Calculated properties

Tersoff (force field) predicts that Si11C in Pm (+1% biaxial strain in the (001) plane) has an E_strain of 2.416 meV/atom and a mean in-plane stress σ_∥ (positive = tensile) of 2.171 GPa. PET-MAD-S 1.6 (machine-learned potential) predicts that Cd2ClP in P3m1 has a lowest Γ-point phonon frequency excluding acoustic modes (imaginary reported as negative) of 36.84 1/cm. AM05 gives LaLuAl2O6 in Fm-3m a computed band gap E_g of 3.20 eV. DFT (PBE) gives B3InN6Sc2 in Amm2 a volume of 11.0 A^3/atom. DFT (PBEsol) predicts that Na2Zn2CSe in P4mm (-1.2% uniaxial strain along [001]) (remark: doubtful) has a direction-averaged hole mass m_h (harmonic mean) of 0.685 mₑ. DFT (PBE) gives Cu2O2Pb in C2/c (+2.25% shear, axes [100] and [010]) an average nearest-neighbor distance of 1.954 Å, a shortest Pb–X distance (X in the first shell) of 2.313 Å and a distance from Pb to its farthest first-shell neighbor of 2.538 Å. PET-OMat-S (machine-learned potential) predicts that BiMoN3 in P4mm has a volume of 14.7 A^3/atom. SevenNet-0 (machine-learned potential) predicts that HfOSTi in P3m1 has a C44 of 30.72 GPa, a Poisson's ratio (Hill) of 0.296, a longitudinal acoustic velocity (polycrystalline average) of 4.428 km/s, a transverse elastic wave velocity in the polycrystal of 2.382 km/s and a Debye temperature from elastic constants of 330.5 K. PET-OMat-S (machine-learned potential) predicts that TiHfNbN3 in P3m1 has a formation energy of -1.51 eV per atom. MACE-MPA-0 (machine-learned potential) predicts that GaInO4Zn in R3m (-1.5% [0001] uniaxial strain) has a volume of 12.1 A^3/atom. rev-vdW-DF2 predicts that H in I4/mmm (-2.4% [001] uniaxial strain) has a computed smallest valence-to-conduction band gap at the same k-point of 9.531 eV. Measurements on H2 (solid, P63/mmc) find an optical gap of 10.9 eV (electronic excitation threshold at zero pressure). modified Tersoff (force field) gives Si in Ia-3 an energy relative to the C2/m phase of 89.17 meV/atom. DFT (PBEsol) gives Al3AsP2 in P3m1 (-1% [0001] uniaxial strain) (remark: without LO-TO splitting) a maximum zone-center phonon frequency (no LO-TO splitting) of 439 1/cm. GFN1-xTB (tight binding) predicts that Al3As4B in Amm2 has a volume of 19.5 A^3/atom. GW (G₀W₀@PBE) gives ordered InGa0.5Al0.5O3 in R3 a computed band gap E_g of 3.71 eV. DFT (PBE) predicts that ordered ZrGe0.5Si0.5O4 in I-4 ((110) plane strained biaxially by +3%) has an E_strain of 18.48 meV/atom and a mean in-plane stress σ_∥ (positive = tensile) of 9.383 GPa. r2SCAN meta-GGA predicts that CN2NbW2 in Cm (Cm-ordered, unlike-pair fraction 56%) has a N(E) within ~0.4 eV of E_F of 0.352 states/eV per atom and a total energy with respect to the Pm-ordered phase of 0.970 meV/atom. DFT (PBE) gives BaSbCl in Cc (+1.5% uniaxial strain along [010]) an E_strain of -1.542 meV/atom and an axial stress under uniaxial loading (tensile positive) of 0.108 GPa. PET-MAD-S 1.6 (machine-learned potential) gives ferroelectric NNaO2 a volume of 13.0 A^3/atom. In experiments on it, the volume is 13.92 Å³/atom (diffraction). r2SCAN meta-GGA predicts that C14 Laves phase CaLi2 (keeping the CaMg2 lattice) has a N(E) within ~0.4 eV of E_F of 0.648 states/eV per atom. DFT (PBEsol) gives AgAlO8Pt3 in R3m ((0001) plane strained biaxially by +2%) (remark: doubtful) a conduction-band effective mass of 1.26 mₑ. DFT (PBEsol) predicts that AlN in Fm-3m has a formation energy of -1.35 eV per atom. Measurements on AlN (P63mc) find a formation enthalpy of -318 kJ/mol (298.15 K). DFT (PBEsol) predicts that LiRbS in P6_3/mmc has a G_VRH of 19.14 GPa, a VRH-averaged elastic modulus E of 46.71 GPa, a C11 of 59.34 GPa, a C12 of 16.56 GPa and a C13 of 14.33 GPa. PBE+D3(BJ) gives ordered W0.25Mo0.75Te2 in Pm (pressurized to 8 GPa) a volume of 21.8 A^3/atom. r2SCAN meta-GGA predicts that FeGeSn in Ima2 (spins antiparallel between neighbouring (100) planes) has a total magnetic moment per atom of 0.00 μ_B/atom. GW (G₀W₀@PBE) predicts that H2CdO2 in P-3m1 (-1.5% uniaxial strain along [0001], other dimensions held) has a computed band gap E_g of 3.25 eV. Measurements on H2CdO2 (P-3m1) find a band gap of 4.45 eV (nanostructure, 40 nm, optical absorption). DFT (PBEsol) predicts that GeNiTi in F-43m (keeping the TiNiSn lattice) has a computed smallest valence-to-conduction band gap at the same k-point of 1.261 eV. DFT (PBE) predicts that CoNi2Pt in P2/m has a lattice parameter a of 4.445 Å, a length of lattice vector b of 2.629 Å, a c of 4.460 Å, a D_calc of 12.53 g/cm³, an average nearest-neighbor distance of 2.579 Å and a ∠(a, c) of the conventional cell of 109.2 degrees. GW (G₀W₀@PBE) predicts that Al3As2P in P3m1 has a computed smallest valence-to-conduction band gap at the same k-point of 2.663 eV. DFT (PBEsol) predicts that Ta2O5 in Cmmm (+1% biaxial strain in the (001) plane) has a volume of 14.1 A^3/atom. As measured, unstrained Ta2O5 (Pmmm) has a volume of 12.73 Å³/atom (diffraction). DFT (PBEsol) predicts that a 2D sheet of ordered Cd0.5Zn0.5F2 has an electron affinity (EA) of 4.84 eV. DFT (PBE) gives AlAs6Ga5 in C222 a conduction-band effective mass of 0.03 mₑ.